With r²SCAN, we obtain for Ga3InCo4La2 (#115) (under uniaxial strain of +0.5% in the [001] direction) a density of states within about 0.2 eV of the Fermi energy of 0.602 states/eV per atom, an energy relative to the unstrained structure of 0.075 meV atom⁻¹ and a uniaxial stress (tension positive) of 0.462 GPa.
Calculations on Zr3Se (#63) (under uniaxial strain of +1.5% in the [010] direction) with HSE yield a density of states within about 0.2 eV of the Fermi energy of 0.418 states/eV per atom, an energy relative to the unstrained structure of 2.450 meV atom⁻¹ and a uniaxial stress (tension positive) of 2.530 GPa.
Calculations on CuSi (#71) with r²SCAN yield a density of states within about 0.2 eV of the Fermi energy of 0.242 states/eV per atom and a Fermi velocity averaged over the Fermi surface of 8.616 10⁵ m/s.
Calculations on BiCdZn3 (#11) with r²SCAN yield a density of states within about 0.2 eV of the Fermi energy of 0.324 states/eV per atom.
With r²SCAN, we obtain for Ta4HfC3N (#8) (under uniaxial strain of +0.5% in the [100] direction) a density of states within about 0.2 eV of the Fermi energy of 0.414 states/eV per atom, an energy relative to the unstrained structure of 0.355 meV atom⁻¹ and a uniaxial stress (tension positive) of 1.830 GPa.
Calculations on Pd3PtMg2 (#65) (+2.25% (001) biaxial strain, out-of-plane dimension fixed) with LDA yield a density of states within about 0.2 eV of the Fermi energy of 0.461 states/eV per atom.
With optB86b-vdW, we obtain for TaRh2Al5 (I4/mmm) (at 6 GPa) a density of states within about 0.2 eV of the Fermi energy of 0.168 states/eV per atom.
Calculations on CdNi3 (#139) with SCAN yield a density of states within about 0.2 eV of the Fermi energy of 0.879 states/eV per atom, a Fermi velocity averaged over the Fermi surface of 2.736 10⁵ m/s, a spin polarisation near the Fermi level of -65.25 % and a highest spin moment of any atom of 0.730 μB.
With r²SCAN, we obtain for Ni4PdPtFe2 (#123) a density of states within about 0.2 eV of the Fermi energy of 0.565 states/eV per atom, a spin polarisation near the Fermi level of -54.21 %, a highest spin moment of any atom of 3.382 μB and an element-resolved orbital moment for the most magnetic element of 0.067 μB.
Calculations on Al3Mo2 (#139) ((001) plane strained biaxially by -2.4%) with HSE yield a density of states within about 0.2 eV of the Fermi energy of 0.358 states/eV per atom and an average of the two in-plane principal stresses (tension taken as positive) of -7.659 GPa.
Calculations on manganese distannide (#140) (+2.4% (110) biaxial strain, out-of-plane dimension fixed) with GGA-PBEsol yield a density of states within about 0.2 eV of the Fermi energy of 0.585 states/eV per atom, a spin polarisation near the Fermi level of -23.05 %, a highest spin moment of any atom of 2.461 μB, an energy relative to the unstrained structure of 13.20 meV atom⁻¹ and an average of the two in-plane principal stresses (tension taken as positive) of 4.568 GPa. Experimentally, unstrained MnSn2 (I4/mcm) has an ordered moment of 2.33 μB (for Mn).
With r²SCAN, we obtain for Zn2MgCa3N2Sb2 (#6) (using the Ca3MgZn2N2As2 cell parameters) a density of states within about 0.2 eV of the Fermi energy of 0.076 states/eV per atom.